First-principles data

## AlIn5N6 (#8), under 10 GPa
GGA-PBEsol results
longest N bond length in the first coordination shell: 2.167 Å
relative volume variation: -5.887 %

## CaZrPd2Pb (Cmmm)
PET-OMAD-S (machine-learned potential) results
lowest zone-center optical phonon frequency (negative if imaginary): 47.22 cm^-1

## Mg7V (I4/mmm)
GGA-PBE results
volume: 21.5 Å³ per atom

## gallium nitride
GGA-PBE results
Debye temperature from elastic constants: 608.6 K
experiment: Debye temperature 600 K (298 K)

## NbHf3O8 (#65)
MACE-MPA-0 (machine-learned potential) results
volume: 10.8 Å³ per atom

## HfZrN (#31)
r²SCAN results
remark: doubtful: it includes the strain energy of another functional's geometry
heat of formation: -1.42 eV/atom

## ordered Sn0.5Si0.5O2 (#5)
r²SCAN results
volume: 17.9 Å³ per atom

## Mo3NbN4 (#187), (10-10)-plane biaxial strain: -2%
r²SCAN results
lattice constant c: 11.21 Å
mass density: 9.095 g/cc
average nearest-neighbor distance ⟨d_NN⟩: 2.149 Å
minimum first-shell distance around N: 2.121 Å
longest N bond length in the first coordination shell: 2.203 Å
lattice strain Δd/d_0 of the (10-10) planes: 1.441 %

## GaLaSe3 (#161)
GGA-PBE results
remark: doubtful
relative energy vs. the R-3c polymorph: -58.06 meV atom⁻¹

## Ni8GeSi7 (R3)
MACE-MPA-0 (machine-learned potential) results
elastic constant C44: 56.79 GPa
Poisson's ratio (Hill): 0.349
longitudinal wave velocity of the polycrystalline aggregate: 6.259 km s⁻¹
v_t (polycrystal): 3.011 km s⁻¹
Debye temperature from elastic constants: 447.5 K

## CuGaW2O8 (P2), -3.6% uniaxial strain along [001], other dimensions held
GGA-PBEsol results
energy difference ΔE with respect to the unstrained lattice: 14.15 meV atom⁻¹
σ (uniaxial, tension positive): -12.19 GPa

## SnCdSbCl (#38)
TPSS results
DOS near E_F (about ±0.2 eV): 0.285 states/eV per atom
avg. Fermi velocity v_F: 7.650 10⁵ m/s

## Mo6Ta (#69), uniaxial strain ∥ [010]: +1%
EAM (force field) results
volume: 16.0 Å³ per atom

## Na2H8AsPO10 (#6)
GGA-PBEsol results
calculated smallest valence-to-conduction band gap at the same k-point: 4.325 eV

## FePtNi2 (Pmm2)
GGA-PBEsol results
calculated bandgap energy: 0.00 eV

## PtCu3 (R-3m)
GGA-PBE results
DOS near E_F (about ±0.2 eV): 0.336 states/eV per atom
avg. Fermi velocity v_F: 8.638 10⁵ m/s

## ordered Hf0.25Ti0.75O2 (#21)
r²SCAN results
heat of formation: -3.49 eV/atom

## ordered W0.5Mo0.5S2, two-dimensional crystal, ε_xx = +3.2%, other strain components zero, x ∥ shortest lattice vector
PET-OMat-S+D3(BJ) (machine-learned potential) results
remark: without LO-TO splitting
ω_max(Γ): 447 cm^-1

## ordered ZrS0.5Se1.5 (#156)
LDA results
volume: 23.1 Å³ per atom

## GaSBr, sheet, +1% biaxial strain in its plane
PBE0@PBE results
E_vac − E_VBM: 7.40 eV

## potassium lutetium sulfide (#166)
HSE06@PBE results
calculated bandgap energy: 3.44 eV
experiment: optical gap 4.03 eV (at room temperature, by photoluminescence excitation, on Eu-doped single-crystalline platelets)

## Ni6PtPd (#25)
GGA-PBEsol results
mass density: 11.69 g/cc
average nearest-neighbor distance ⟨d_NN⟩: 2.486 Å
lattice parameter a: 4.153 Å
unit-cell parameter b: 5.075 Å
lattice constant c: 4.405 Å
mean Pd-site bond distance (CN = 12): 2.553 Å

## hexagonal lanthanum oxysulfide
HSE06@PBE results
calculated bandgap energy: 4.43 eV

## BaLu2Ti (P-6m2), on the lattice of BaLu2Zr
rSCAN results
DOS near E_F (about ±0.2 eV): 1.135 states/eV per atom
avg. Fermi velocity v_F: 2.803 10⁵ m/s